Computed values

Task: estimate the HSE06 result for Rb2TlGaS4 in I-42m.
Answer: calculated bandgap 2.7 eV

Task: estimate the HSE06 result for α-KAlH4.
Answer: calculated bandgap 6.2 eV

Q: What does r2SCAN give for NiTh4N4 in I4/mmm?
A: The calculated bandgap is 0.0 eV.

Q: What does r2SCAN give for CrSbS3 in Pnma?
A: The calculated bandgap is 1.1 eV.
Measurements on it find a band gap of 0.9 eV (resistivity against temperature).

Q: What does HSE06 give for ScBe4C2N in R-3m?
A: The calculated bandgap is 0.2 eV.

Task: estimate the r2SCAN result for Y2Zr2O7 in Cm.
Answer: calculated bandgap 4.4 eV

Task: estimate the r2SCAN result for Li2TaO3 in C2.
Answer: calculated bandgap 0.6 eV

Q: What does r2SCAN give for SrMg2Ge in P4/nmm?
A: The calculated bandgap is 0.0 eV.

Q: What does r2SCAN give for Cs2RbIn6 in P4/mmm?
A: The calculated bandgap is 0.0 eV.

Task: estimate the r2SCANh result for needle-like SrHfSe3 in Pnma.
Answer: calculated bandgap 1.1 eV

Task: estimate the HSE06 result for aragonite-type SrCO3.
Answer: calculated bandgap 6.4 eV

Task: estimate the r2SCAN result for Cu2ZrO4 in I41/a.
Answer: calculated bandgap 1.0 eV

Task: estimate the HSE06 result for CuHgF8 in P-1.
Answer: calculated bandgap 1.8 eV

Q: What does r2SCAN+rVV10 give for Ga5As4P in P21?
A: The calculated bandgap is 1.2 eV.
Experimentally, Ga5As4P (alloy, F-43m) has a band gap of 1.62 eV (300 K).

Q: What does r2SCAN give for Mn4AlSnGe in P4/nmm?
A: The calculated bandgap is 0.0 eV.

Q: What does HSE06 give for ScAuSi in F-43m?
A: The calculated bandgap is 0.6 eV.